{"compound": "cubic AuIn2", "space_group": "Fm-3m, no. 225", "method": "PBEsol+D3(BJ)", "DOS within ~0.2 eV of EF [states/eV per atom]": 0.346, "average Fermi velocity [10⁵ m/s]": 11.45}
{"compound": "hexagonal close-packed titanium", "method": "LDA", "DOS within ~0.2 eV of EF [states/eV per atom]": 1.110, "average Fermi velocity [10⁵ m/s]": 2.492, "directionally averaged bare plasma frequency [eV]": 3.941, "free-carrier plasma energy in the ab plane [eV]": 3.915, "Drude plasma energy ħω_p along the c axis [eV]": 3.990, "product of resistivity and electron mean free path, averaged over directions [10⁻¹⁶ Ω m²]": 11.28, "lab value": "plasma energy 2.52 eV (Drude fit by eye to infrared optical constants)"}